Simulation summary

## In2 Li2 Se6 Si1 in Cc, #9
r2SCANh results
calculated VBM–CBM gap: 2.58 eV
expt.: optical gap = 2.54 eV (at an unstated temperature)

## scheelite-type NaIO<sub>4</sub>
HSE06+D3 results
calculated VBM–CBM gap: 4.05 eV

## CuAl2-type FeGe<sub>2</sub>
B3LYP results
a: 6.093 Å
cell parameter along the c axis: 5.054 Å
expt.: a = 5.9, c = 4.94 Å (tetragonal)

## Ni3S4 in Fd-3m
RPBE results
net magnetization: 0.00 Bohr magnetons per atom

## tolbachite (CuCl<sub>2</sub>)
r2SCAN+D4 results
a: 6.840 Å
lattice parameter b: 3.290 Å
cell parameter along the c axis: 6.619 Å
crystallographic angle β: 119.39 °
expt.: a = 6.799, b = 3.294, c = 6.772 Å (monoclinic layered, 2.55 K, neutron powder diffraction, on the paper's own axes)

## Ruddlesden–Popper Sr<sub>3</sub>Ti<sub>2</sub>O<sub>7</sub> in I4/mmm, #139
B3LYP results
calculated VBM–CBM gap: 3.71 eV
expt.: band gap = 3.2 eV (layered perovskite)

## EuCd2P2 in P-3m1
PBE0 results
V/N: 23.5 Å3/atom

## O4 Se1 Tl2 in Pnma, #62
revTPSS results
remark: it relaxed far from the starting structure
V/N: 19.1 Å3/atom
expt.: volume = 18.91 Å³/atom (diffraction)

## L21 Ni<sub>2</sub>MnIn
r2SCAN+D3 results
a: 5.996 Å
expt.: a = 6.07 Å (Cu2MnAl type)

## CuAl<sub>2</sub>O<sub>4</sub> spinel
RPBE results
m<sub>spin</sub>(Cu): 0.62 μ_B

## tetragonal NaBH<sub>4</sub> in P4<sub>2</sub>/nmc, #137
RPBE results
G<sub>iso</sub>: 6.70 GPa
tensile modulus (isotropic): 17.5 GPa
ν (polycrystalline): 0.305

## Li1 O8 V3 in P2<sub>1</sub>/m, #11
PET-OMat, harmonic, on a structure that the potential relaxed and DFT didn't results
remark: without LO-TO splitting
highest-frequency Γ mode without LO–TO splitting: 1008 cm⁻¹